Simulation summary

Within PET-MAD-S 1.6 (machine-learned potential), TlInTe (thallium indium telluride) in #12 is found to have a formation enthalpy of -0.3 eV atom⁻¹. C$_{7}$F$_{5}$N in #7 was studied in PET-MAD-S 1.6+D3(BJ) (machine-learned potential), where its formation enthalpy equals -0.5 eV atom⁻¹. CuNbO3 in R-3 was studied in DFT-PBEsol, where its formation enthalpy equals -1.9 eV atom⁻¹. the Ti-Cr compound Ti$_{3}$Cr$_{2}$ in #139 was studied in DFT (r2SCAN), where its formation enthalpy equals 0.2 eV atom⁻¹. CsK$_{2}$I$_{3}$ (cesium potassium iodide) in #164 was studied in DFT-PBEsol, where its formation enthalpy equals -1.7 eV atom⁻¹. InAl$_{4}$P$_{2}$As$_{3}$ in #44 was studied in DFT-PBEsol, where its formation enthalpy equals -0.4 eV atom⁻¹. Si4AsN3O2 in P1 (P1 order with 42% unlike pairs) was studied in DFT (r2SCAN), where its formation enthalpy equals -1.4 eV atom⁻¹. Within WC, CsWSO$_{6}$ in #149 (remark: doubtful: it includes the strain energy of another functional's geometry) is found to have a formation enthalpy of -1.6 eV atom⁻¹. SrYAuSe$_{3}$ (strontium yttrium gold selenide) in #63 was studied in DFT-PBEsol, where its formation enthalpy equals -1.5 eV atom⁻¹. When Cu2GeSe3 (Cc) is measured, the formation enthalpy is -173.9 kJ/mol (powder, 298 K, EMF with a solid Cu+ electrolyte). Within SOGGA11, Cu$_{2}$GeSe$_{3}$ (copper germanium selenide) in #8 (remark: doubtful: it includes the strain energy of another functional's geometry) is found to have a formation enthalpy of -0.1 eV atom⁻¹. Eu2ZnH6 in P-3m1 was studied in hybrid DFT (HSE06) (remark: doubtful: it includes the strain energy of another functional's geometry), where its formation enthalpy equals -0.4 eV atom⁻¹. the Hf-Zr-In compound HfZr$_{4}$In in #123 was studied in DFT-PBEsol, where its formation enthalpy equals -0.1 eV atom⁻¹. Within rMS-RPBEl, Au2SnSb in P4/mmm is found to have a formation enthalpy of -0.1 eV atom⁻¹. Within rev-vdW-DF2, ReW$_{2}$S$_{6}$ (rhenium tungsten sulfide) in #8 is found to have a formation enthalpy of -0.8 eV atom⁻¹. Within BLYP, Zr$_{4}$Pt$_{4}$SiGe$_{3}$ in #6 (remark: doubtful: it includes the strain energy of another functional's geometry) is found to have a formation enthalpy of -0.8 eV atom⁻¹. SnGe$_{5}$S$_{2}$Se$_{4}$ in #12 was studied in DFT-PBEsol, where its formation enthalpy equals -0.3 eV atom⁻¹. Within vdW-DF-cx, HfNb$_{3}$N$_{4}$ (hafnium niobium nitride) in #12 is found to have a formation enthalpy of -1.5 eV atom⁻¹. Within DFT-PBEsol, CuMoF$_{6}$ (copper molybdenum fluoride) in #194 is found to have a formation enthalpy of -1.8 eV atom⁻¹. Within DFT-PBEsol, the Zr-Ta-Mn compound Zr$_{2}$TaMn$_{3}$ in #123 is found to have a formation enthalpy of -0.1 eV atom⁻¹. Within r2SCAN+D3(BJ)-ATM, Al$_{3}$NbO$_{7}$ (aluminum niobium oxide) in #62 is found to have a formation enthalpy of -2.9 eV atom⁻¹. the Sc-Ta-Co compound Sc$_{2}$TaCo in #44 was studied in OFR2, where its formation enthalpy equals 0.0 eV atom⁻¹. Within PET-OMat-S (machine-learned potential), SnWS$_{4}$ (tin tungsten sulfide) in #51 (remark: doubtful: the cells may differ in a second way, such as a distortion that only some of them made, so their differences needn't come from the stated change) is found to have a formation enthalpy of -0.3 eV atom⁻¹. Within WC, BeCd$_{3}$SeTe$_{3}$ in #38 (remark: doubtful: it includes the strain energy of another functional's geometry) is found to have a formation enthalpy of -0.4 eV atom⁻¹. Within BLYP, Pb$_{5}$Se$_{6}$ (lead selenide) in #12 (remark: doubtful: it includes the strain energy of another functional's geometry) is found to have a formation enthalpy of -0.5 eV atom⁻¹.